{"compound": "(110)-oriented CaF2-type cobalt disilicide surface", "system": "9.4 Å slab", "method": "PBE", "work function [eV]": 4.9, "expt.": "CoSi2 (Fm-3m): work function = 4.77 eV (photoemission in ultrahigh vacuum)"}
{"compound": "(11-20)-oriented NiAs-type chromium monotelluride surface", "system": "8.1 Å slab", "method": "r2SCAN", "work function [eV]": 4.3}
{"compound": "Sb2Se3", "system": "neutral Sb vacancy (6-fold site) in a sheet, 30-atom cell", "method": "PBEsol", "work function [eV]": 5.2}
{"compound": "(001)-oriented orthorhombic Ti3Nb2N5 surface", "space_group": "Immm", "system": "15.2 Å slab", "method": "r2SCAN+rVV10", "work function [eV]": 3.4}
{"compound": "B2 ScCu", "space_group": "Pm-3m", "system": "(110) surface, 13.8 Å film", "method": "PBE", "work function [eV]": 3.6}
{"compound": "(110)-oriented B2 nickel monoaluminide surface", "space_group": "Pm-3m", "system": "10.1 Å slab", "method": "PBE", "work function [eV]": 4.6, "expt.": "work function = 4.8 eV (single crystal, (110) face)"}
{"compound": "(010)-oriented orthorhombic HfZrNbN3 surface", "space_group": "Imm2", "system": "6.7 Å slab", "method": "LDA", "work function [eV]": 2.6}
{"compound": "PtNiSi2", "system": "(010) film, about 12 Å thick (on the ordered crystal's own axes), with Co for the outermost Pt", "method": "PBE", "work function [eV]": 4.6}
{"compound": "Hf3Ge2", "space_group": "P4/mbm", "system": "(100) surface, 10.6 Å film", "method": "r2SCAN", "work function [eV]": 3.9}
{"compound": "(100)-oriented orthorhombic TaPt3 surface", "space_group": "Pmmn", "system": "9.1 Å slab", "method": "r2SCAN", "work function [eV]": 5.1}
{"compound": "(100)-oriented orthorhombic WMoN2 surface", "space_group": "Imm2", "system": "7.2 Å slab", "method": "LDA", "work function [eV]": 4.5}
{"compound": "Ni2GeSi", "space_group": "Pmc21", "system": "(010) surface, 11.3 Å film", "method": "PBE", "work function [eV]": 4.1}
{"compound": "NiSi", "space_group": "Pmmn", "system": "(001) surface, 18.7 Å film", "method": "PBE", "work function [eV]": 4.5, "expt.": "NiSi (Pnma): work function = 4.82 eV"}
{"compound": "(001)-oriented face-centered cubic aluminum surface", "system": "4.0 Å slab", "method": "PBE", "work function [eV]": 4.4, "expt.": "work function = 4.41 eV (fcc, (001) face)"}
{"compound": "(100)-oriented tetragonal WGeSi surface", "space_group": "I4mm", "system": "4.9 Å slab", "method": "WC", "work function [eV]": 4.7}
{"compound": "rhombohedral NbSSe", "space_group": "R3m", "system": "isolated sheet, 4 monolayers", "method": "optB88-vdW", "remark": "doubtful", "work function [eV]": 5.9}
{"compound": "hafnium ditelluride", "system": "isolated sheet", "method": "HSE06", "work function [eV]": 4.7}
{"compound": "(010)-oriented orthorhombic CoFe surface", "space_group": "Cmmm", "system": "11.9 Å slab", "method": "PBEsol", "work function [eV]": 5.0}
{"compound": "(11-20)-oriented trigonal MnTiAsSb surface", "space_group": "P3m1", "system": "7.5 Å slab", "method": "PBEsol", "work function [eV]": 4.4}
{"compound": "(10-10)-oriented hcp strontium surface", "space_group": "P63/mmc", "system": "7.2 Å slab", "method": "r2SCAN+D4", "work function [eV]": 2.6, "expt.": "Sr (Fm-3m): work function = 2.74 eV (approximate, photoelectric threshold)"}
{"compound": "(11-20)-oriented hexagonal NaNbO2 surface", "space_group": "P63/mmc", "system": "6.0 Å slab", "method": "PBE", "work function [eV]": 2.6}
{"compound": "WN2", "space_group": "P63/mmc", "system": "(11-20) surface, 8.8 Å film", "method": "rSCAN", "work function [eV]": 3.9}
{"compound": "(110)-oriented CuAu-type NaBi surface", "system": "9.6 Å slab", "method": "r2SCAN", "work function [eV]": 3.0}
{"compound": "(110)-oriented tetragonal Fe2CoNi surface", "space_group": "P4/mmm", "system": "8.2 Å slab", "method": "revPBE", "work function [eV]": 4.4}
{"compound": "(010)-oriented monoclinic copper germanium selenide surface", "space_group": "Cc", "system": "6.0 Å slab", "method": "PBE", "work function [eV]": 5.2}
{"compound": "(110)-oriented tetragonal TaNbC2 surface", "space_group": "P4/mmm", "system": "6.6 Å slab", "method": "r2SCAN", "work function [eV]": 3.4}
{"compound": "HfRu", "system": "slab cut parallel to the (110) plane, around 9 Å in thickness", "method": "vdW-DF-cx", "work function [eV]": 4.6}
{"compound": "(11-20)-oriented trigonal PtSeTe surface", "space_group": "P3m1", "system": "9.8 Å slab", "method": "PBEsol", "work function [eV]": 4.8}
{"compound": "4H-Ge", "space_group": "P63/mmc", "system": "(0001) surface, 20.0 Å film, hydrogen-capped", "method": "PBE", "work function [eV]": 4.3}
{"compound": "(100)-oriented monoclinic molybdenum diphosphide surface", "space_group": "C2/m", "system": "7.4 Å slab", "method": "PBEsol", "work function [eV]": 4.7}
{"compound": "(110)-oriented bcc tantalum surface", "system": "9.3 Å slab", "method": "optB88-vdW", "work function [eV]": 5.1, "expt.": "work function = 4.8 eV (bcc, single crystal, (110) face, thermionic emission)"}
{"compound": "NbWGe2Si2", "space_group": "Amm2", "system": "(010) surface, 7.0 Å film", "method": "PBE", "work function [eV]": 4.3}